Calculated properties

[SevenNet-l3i5 (machine-learned potential)] ordered NaTaSe1.5S0.5 in P3m1, #156, biaxial ε∥ = -1%, (0001) plane: volume = 20 A^3/atom
[rev-vdW-DF2] AuGeSb in F-43m, #216, +3% uniaxial deformation along [110]: volume = 24 A^3/atom
[MACE-MPA-0 (machine-learned potential)] MnFe3Ga4 in P4/mmm, #123: volume = 13 A^3/atom
[DFT-LDA] rock-salt YN in Fm-3m, -1.6% biaxial strain in the (110) plane: volume = 14 A^3/atom; vs experiment: unstrained YN (Fm-3m): volume = 14.50 Å³/atom (diffraction)
[DFT-LDA] arsenic trioxide in R3m, #160, -3% uniaxial deformation along [1-100] (remark: doubtful: it relaxed to a cell whose proportions differ from the given one's by over 8%): volume = 16 A^3/atom; vs experiment: unstrained As2O3 (P21/c): volume = 15.41 Å³/atom (diffraction)
[r2SCAN+D3(BJ)+SOC] stannite-type Cu2HgGeS4, +2% uniaxial deformation along [100]: volume = 20 A^3/atom; vs experiment: unstrained Cu2HgGeS4 (I-42m): volume = 19.84 Å³/atom (diffraction)
[HSE06+D3] C2HgN2O2 in Cmce, #64, 4.5 GPa: volume = 13 A^3/atom
[DFT (r2SCAN)] Ga3B2SbN3As3 in P31m, #157: volume = 15 A^3/atom
[r2SCAN+rVV10] tungstenite (tungsten disulfide) in P63/mmc, #194: volume = 18 A^3/atom; vs experiment: volume = 17.68 Å³/atom (diffraction)
[hybrid DFT (HSE06)] In3AsS3 in Cm, #8, biaxial ε∥ = -1.5%, (010) plane: volume = 28 A^3/atom
[DFT (r2SCAN)] Ta2Co in I4/mcm, #140, +1.5% uniaxial deformation along [110]: volume = 15 A^3/atom; vs experiment: unstrained Ta2Co (I4/mcm): volume = 15.49 Å³/atom (diffraction)
[PET-OMat-S (machine-learned potential)] Cr3Ge in Fm-3m, #225, biaxial ε∥ = +1%, (111) plane: volume = 13 A^3/atom
[CHGNet 0.3.0 (machine-learned potential)] CoNi5Cu4 in P4/mmm, -1.6% uniaxial strain along [100]: volume = 11 A^3/atom
[DFT (r2SCAN)] ordered CuBS0.5Se1.5 in Pc, #7: volume = 16 A^3/atom
[DFT (PBEsol)] Lu4P3Bi in Pm-3m, #221: volume = 22 A^3/atom
[DFT-LDA] LaPt4Ag in F-43m, #216: volume = 18 A^3/atom